Q: What does MACE-MPA-0 (machine-learned potential) give for a nanosheet of Al7GaTe2Se2S4?
A: The ΔE_mix vs. isostructural 2D Al4TeSeS2 and 2D Ga4TeSeS2 is -10.81 meV per atom.

Q: What does PBEsol give for a (110)-cut slab of PdAl intermetallic (slab thickness of about 9 Å)?
A: The theoretical VBM–CBM gap is 0.00 eV.

Task: estimate the PBEsol result for the (010) Ga3AlP2As2 surface (Cm, monoclinic) (slab thickness = 3.9 Å).
Answer: theoretical E_g^dir 1.910 eV

Q: What does Stillinger-Weber (force field) give for Zn7CdS4Se3Te (Pm)?
A: The bulk modulus B is 80 GPa.

Q: What does PBEsol give for the (110) body-centered cubic tantalum surface (slab thickness = 9.4 Å) (remark: doubtful: it includes the strain energy of another functional's geometry)?
A: The E_surf is 2.57 J m-2.
As measured, Ta (Im-3m) has a mean surface energy of 2.5 J/m² (solid at melting point).

Task: estimate the MACE-MPA-0 (machine-learned potential) result for the (11-20) surface of MgPtO2 (R-3m) (8.9 Å film).
Answer: E_surf 0.84 J m-2

Task: estimate the PBE result for the (110) surface of Ta2W2Mo intermetallic (I4mm, tetragonal) (slab thickness = 9.1 Å).
Answer: E_surf 2.91 J m-2

Q: What does r2SCAN+D3(BJ)-ATM give for the (11-20) surface of copper aluminum gallium oxide Cu2AlGaO4 (P-3m1, trigonal) (slab thickness = 4.4 Å)?
A: The CBM depth below vacuum is 3.51 eV.

Q: What does PBEsol give for the (010) surface of tantalum niobium phosphide TaNbP2 (Pc, monoclinic) (slab thickness = 14.1 Å)?
A: The work function φ is 4.07 eV.

Q: What does HSE06 give for the scandium aluminum oxide ScAl3O6 (P-3m1, trigonal)?
A: The theoretical VBM–CBM gap is 5.78 eV.

Q: What does LDA (VWN) give for Sc3AlIn2N6 (C2/m)?
A: The average electron effective mass is 0.53 m₀.

Q: What does PBEsol give for the hafnium zirconium niobium nitride Hf2Zr2NbN5 (R3m, rhombohedral)?
A: The average DOS within approximately ±0.4 eV of the Fermi level is 0.332 states/eV per atom.

Task: estimate the HSE06@PBE result for the (001) surface of sodium beryllium oxide Na2Be2O3 (P21/c, monoclinic) (slab thickness = 12.3 Å).
Answer: theoretical VBM–CBM gap 4.59 eV

Q: What does MACE-MPA-0 (machine-learned potential) give for YCoNi4 intermetallic (Cmmm, orthorhombic)?
A: The v_t (polycrystal) is 3.007 km s⁻¹ and the Debye temperature from elastic constants is 417.2 K.

Task: estimate the r2SCAN+SOC result for a (10-11)-cut slab of ThCu2 intermetallic (~10 Å thick, outermost Cu replaced by Al).
Answer: average DOS within approximately ±0.2 eV of the Fermi level 0.630 states/eV per atom

Q: What does GLLB-SC give for a nanosheet of Ge4S2SeTe (Pm, monoclinic) (1 layer thick)?
A: The theoretical VBM–CBM gap is 1.89 eV.

Task: estimate the HSE06 result for the (110) antifluorite potassium oxide surface (slab thickness = 6.7 Å).
Answer: CBM depth below vacuum 1.37 eV

Q: What does LDA give for Al replacing Si (next to 1 Si and 3 Sn) in Si2GeSn (P3m1, trigonal) (substituted fraction x = 1/18)?
A: The theoretical occupied-unoccupied gap is 0.000 eV.

Task: estimate the r2SCAN result for the (11-20) surface of lithium cadmium zinc phosphide Li2CdZnP2 (R3m, rhombohedral) (slab thickness = 8.4 Å).
Answer: theoretical E_g^dir 1.449 eV

Task: estimate the r2SCAN result for a neutral Si vacancy (site 2 of 2) in HfZrSi2O8 (I-4m2) (36-atom cell).
Answer: mean outward relaxation of the nearest neighbours around the defect 0.057 Å and displacement d_max of the most displaced host atom 0.098 Å

Q: What does r2SCAN+D3(BJ) give for Al2CTe (R3m, rhombohedral)?
A: The harmonic average of the effective mass of holes over crystal directions is 0.281 m₀.

Q: What does PBE give for P replacing Se (6-fold site) in BaTiSe2H2 (Pmm2, orthorhombic) (substituted fraction x = 1/8)?
A: The maximum atom-resolved spin moment is 0.266 μB.

Q: What does PBE give for the (110) face-centered cubic ruthenium surface (slab thickness = 9.4 Å)?
A: The average DOS within approximately ±0.2 eV of the Fermi level is 1.409 states/eV per atom.

Q: What does PBE give for the (101) surface of CuO (P42/mmc) (7.7 Å film)?
A: The E_surf is 0.58 J m-2.

Q: What does PBEsol give for Sn replacing Sb (site 2 of 2) in a sheet of GeSb2SeTe3 (biaxial ε_∥ = +1%, doping level 1 in 8)?
A: The unit cell dimension a is 4.167 Å, the thickness t measured between outermost atomic centres is 10.78 Å, the mean dopant-site bond length (CN = 6) is 3.061 Å and the relative change in area per atom is 0.000 %.

Task: estimate the HSE06@PBE result for the (11-20) surface of CdZnSSe (R3m) (10.0 Å film).
Answer: theoretical E_g^dir 2.492 eV
In the lab, Cd0.5Zn0.5S0.5Se0.5 (wurtzite, P63mc) shows a band gap of 2.43 eV (film, 300 K, optical transmission).

Q: What does HSE06 give for a nanosheet of BiSbSe3 (R3m, rhombohedral) (layer count 2) (remark: doubtful)?
A: The CBM depth below vacuum is 4.89 eV.

Task: estimate the MACE-MPA-0 (machine-learned potential) result for Se replacing P in Al2NP (P3m1, trigonal) (substituted fraction x = 1/9).
Answer: ΔE_sub -0.07 eV

Task: estimate the PBEsol result for In2Ga2AsN3 (Fmm2, orthorhombic).
Answer: average distance between As and its 4 nearest neighbours 2.433 Å

Q: What does PBE0@PBE give for the (100) SrSbBr surface (Fdd2, orthorhombic) (slab thickness = 3.7 Å) (remark: doubtful: the cells may differ in a second way, such as a distortion that only some of them made, so their differences needn't come from the stated change)?
A: The theoretical VBM–CBM gap is 2.93 eV.

Task: estimate the MACE-MPA-0 (machine-learned potential) result for InSn3 (I4/mmm) (remark: doubtful: it relaxed to a cell whose proportions differ from the given one's by over 8%).
Answer: Hill-averaged shear modulus G_H 6.53 GPa, polycrystalline Young's modulus (Hill) 18.66 GPa, largest normal-mode wavenumber at the simulation cell's Brillouin-zone center 95.78 cm⁻¹, mixing enthalpy (reference states: In and Sn, both in space group I4/mmm) -3.959 meV per atom and Poisson's ratio (Voigt–Reuss–Hill average) 0.428

Q: What does r2SCAN give for Y3ScIn4Al4N12 (P3m1)?
A: The harmonic average of the effective mass of holes over crystal directions is 0.726 m₀ and the mixing energy relative to ScInAlN3 and YInAlN3 in the P3m1 structure is 6.973 meV per atom.